An indium atom occupying a silver lattice site in monoclinic Ag2 C1 O3 (P2$_1$/m) (substituted fraction x = 1/12) was studied in PBEsol, where its lattice constant a equals 3.187 angstrom, its b-axis lattice constant equals 9.694 angstrom, its lattice constant c equals 4.885 angstrom, its mean dopant–neighbour distance over the 3 closest atoms equals 2.301 angstrom and its lattice volume change on a per-atom basis equals 1.280 %.
A chlorine atom occupying a sulfur lattice site in a sheet of O6 S2 Sr1 (7.14% Cl doping) was studied in HISS, where its EA equals 4.18 eV.
Sr substituting for La in La2IrIn8 (Cmmm) (1 in 6) was studied in optB88-vdW, where its D(E) averaged from about 0.4 eV below to about 0.4 eV above E$_F$ equals 0.427 states/eV per atom.
Within HSE06, a barium atom occupying a strontium lattice site in orthorhombic Ga2 Sr1 Te4 (Cccm) (substituted fraction x = 1/4) is found to have a calculated maximum bandgap in the neighbourhood of the Fermi energy of 1.214 eV and a calculated E$_{gap}$ (HOMO-LUMO) of 1.214 eV. Experimentally, undoped Ga2 Sr1 Te4 (I4/mcm) has a band gap of 0.93 eV (powder, 295 K, diffuse reflectance).
tetragonal C2 La1 Mo4 Pr1 Si4 (I4/mmm) was studied in r²SCAN, where its calculated density equals 6.793 g/cm^3, its average nearest-neighbor distance ⟨d$_{NN}$⟩ equals 2.327 angstrom, its lattice constant a equals 5.985 angstrom, its lattice constant c equals 10.92 angstrom, its average distance from La to its 2 nearest neighbors equals 2.737 angstrom and its average distance from Pr to its 2 nearest neighbors equals 2.722 angstrom.
Within HSE06, an arsenic atom occupying a selenium lattice site (next to 1 Mo and 2 Re) in a sheet of Mo1 Re1 Se6 Ta1 (substituted fraction x = 1/18) (remark: doubtful) is found to have an ionization potential of 5.66 eV.
Within PBEsol, the (100) surface of RaAgSF (P4/nmm) (6.4 Å film) is found to have an EA of 2.30 eV.
A neutral Cr vacancy in Cr2GaC (R-3m) (28-atom cell, from the pure elements) was studied in PBEsol, where its defect formation enthalpy ΔH$_f$ equals 1.70 eV.
a hexagonal Al2 In3 Ti3(10$\bar{1}$0) slab (P$\bar{6}$2m) (19.2 Å thick film) was studied in MS0, where its work function equals 3.88 eV.
Within r²SCAN, Mg3Tl4Al2 (C2/m) is found to have a formation enthalpy of 0.14 eV per atom.
an orthorhombic C3 Fe1 La3(010) slab (Cmcm) (10.6 Å thick film) was studied in HSE06, where its D(E) averaged from about 0.2 eV below to about 0.2 eV above E$_F$ equals 0.259 states/eV per atom, its DOS spin polarization near E$_F$ equals 21.10 % and its maximum site-projected spin moment equals 1.974 Bohr magnetons.
Within PBEsol, Sr substituting for Rb (12-fold site) in Rb3CrH6 (Fm-3m) (1 in 12) is found to have a maximum site-projected spin moment of 2.105 Bohr magnetons.